According to r2SCAN, Ga (Fm-3m) (no spin) has an atomic volume of 17.9 A^3/atom. In the lab, Ga (Cmcm) shows a volume of 18.68 Å³/atom (257 K, diffraction).
According to r2SCAN, K2GeSe3 (P-1) has a computed band-gap energy of 2.08 eV.